α-Ta<sub>2</sub>C (P-3m1) / optB88-vdW / volume per atom 14.0 Å³/atom [experiment: volume = 13.77 Å³/atom (293 K, diffraction)]
LiInO<sub>2</sub> (I4<sub>1</sub>/amd), ε<sub>biax</sub> = -1% in the (001) plane / DFT (PBEsol) / hole effective mass (harmonic mean over directions) 0.944 mₑ / strain energy per atom 1.616 meV atom⁻¹ / avg. in-plane stress (+ = tension) -2.293 GPa